DFT (PBEsol) predicts that SrGaSnH [P3m1] has a V/N of 21.4 Å^3/atom. Measurements on it find a volume of 22.59 Å³/atom (diffraction).